Simulation summary

Zn<sub>2</sub>LaSb in P4/mmm
functional: MACE-MPA-0 (machine-learned potential)
remark: without LO-TO splitting
highest-frequency Γ mode without LO–TO splitting: 132 cm-1

ordered In<sub>0.2</sub>Ga<sub>0.8</sub>As<sub>0.8</sub>P<sub>0.2</sub> in Imm2
functional: rev-vdW-DF2
calculated E<sub>g</sub>: 0.20 eV

CoKO<sub>2</sub> in P4/nmm, -2% isotropic strain within the (001) plane
functional: LDA
remark: not the ground state
magnetic moment per atom: 1.00 μB/atom

Al<sub>2</sub>CuMo<sub>5</sub> in P-4m2
functional: r2SCAN
volume per atom: 14.9 Å3/atom

Hf<sub>4</sub>CN<sub>3</sub> in P4/mmm
functional: HSE06
mean density of states in a window of roughly ±0.2 eV centred on E<sub>F</sub>: 0.227 states/eV per atom

ordered W<sub>1.5</sub>Mo<sub>0.5</sub>Ru in Cmmm
functional: PET-OMat-S (machine-learned potential)
E<sub>form</sub>: 0.17 eV atom⁻¹

trigonal selenium in P3<sub>1</sub>21, uniaxial strain ε = -0.75% along [1-100]
functional: HSE06+D3
remark: without LO-TO splitting
highest-frequency Γ mode without LO–TO splitting: 265 cm-1
experiment: unstrained Se (trigonal, P3121): highest zone-centre phonon 233 cm⁻¹ (vibrational spectroscopy)

Zn<sub>2</sub>AuRu in P4/mmm
functional: MACE-MPA-0 (machine-learned potential)
remark: without LO-TO splitting
highest-frequency Γ mode without LO–TO splitting: 186 cm-1